Computed values

## orthorhombic Ni4PdPt (Amm2)
r2SCAN results
ΔE_f: -0.04 eV atom⁻¹

## triclinic Ca2Bi2SiO4(PO4)2 (P1)
r2SCAN+rVV10 results
ΔE_f: -2.54 eV atom⁻¹

## NiB (Cmcm)
r2SCAN+rVV10 results
ΔE_f: -0.26 eV atom⁻¹
experiment: formation enthalpy -46 kJ/mol (quoted from thermochemical reference data)

## tetragonal CrAgAl2 (P4/mmm)
r2SCAN results
ΔE_f: -0.12 eV atom⁻¹